Computed values

| Formula | Space group | System | Theory | Remark | Calculated smallest direct gap [eV] | experiment |
|---|---|---|---|---|---|---|
| chalcopyrite LiGaTe$_2$ | - | - | HSEsol | - | 2.291 | band gap = 2.41 eV (chalcopyrite, single crystal, 298 K) |
| Pb2SnSeTe2 | P-3m1 | (10-10) surface, 11.8 Å film | HSE06 hybrid DFT | - | 0.879 | - |
| (001) diamond-cubic Ge surface | Fd$\bar{3}$m | 8.6 Å film with H-terminated surfaces | HSEsol | - | 1.787 | - |
| BaS | - | slab cut parallel to the (110) plane, thickness: approx. 11 Å | HSE06@PBE | - | 2.595 | - |
| zinc-blende SiC | - | - | DFT-LDA | - | 4.524 | smallest direct gap = 5.8 eV (3C, X5v-X1c critical point transition, assigned with band calculation, reflectivity) |
| ordered Sn$_{0.5}$Ge$_{0.5}$Bi$_2$Te$_4$ | C2/m | - | vdW-DF-cx | - | 0.541 | - |
| (100) Tl$_2$CdSnTe$_4$ surface | I$\bar{4}$2m | film 4.3 angstroms in thickness | r2SCAN+rVV10 | - | 1.122 | - |
| MgSnAs2 | - | (11-20) film, about 9 Å thick (on the ordered crystal's own axes), with Bi for the outermost As | DFT (PBE) | - | 0.344 | - |
| (11$\bar{2}$0) MgGeO$_3$ ilmenite surface | - | film 4.9 angstroms in thickness | HSE06@PBE | - | 4.622 | bulk MgGeO3 (Pbca): optical gap = 5.68 eV (polycrystal, 295 K, diffuse reflectance) |
| (010) ordered Mg$_{0.6}$Zn$_{0.4}$O surface | Immm | film 6.4 angstroms in thickness | DFT-LDA | - | 2.348 | - |
| (10$\bar{1}$1) C surface | R$\bar{3}$ | 7.1 Å film with H-terminated surfaces | HSE06@PBE | - | 5.132 | bulk C (diamond, Fd-3m): smallest direct gap = 7.12 eV (single crystal, 133 K, reflectance) |
| (11$\bar{2}$0) ordered Cd$_{0.5}$Mg$_{0.5}$Te surface | P3m1 | film 7.0 angstroms in thickness | HSE06@PBE | - | 2.793 | - |
| (11$\bar{2}$0) ordered Cd$_{0.5}$Zn$_{0.5}$Se surface | R3m | film 6.2 angstroms in thickness | HSE06@PBE | - | 2.544 | bulk Cd0.5Zn0.5Se (alloy, F-43m): band gap = 2.1 eV (experimental value quoted from Adachi's 2009 compilation) |
| GeSi2N4 | P21/m | - | DFT (PBE) | - | 3.861 | - |
| (110) CaC$_2$-I surface | I4/mmm | film 8.1 angstroms in thickness | LAK | - | 2.510 | - |
| AgTlTe | Pnma | (010) surface, 9.9 Å film | HSE06@PBE | doubtful: the cells may differ in a second way, such as a distortion that only some of them made, so their differences needn't come from the stated change | 1.807 | - |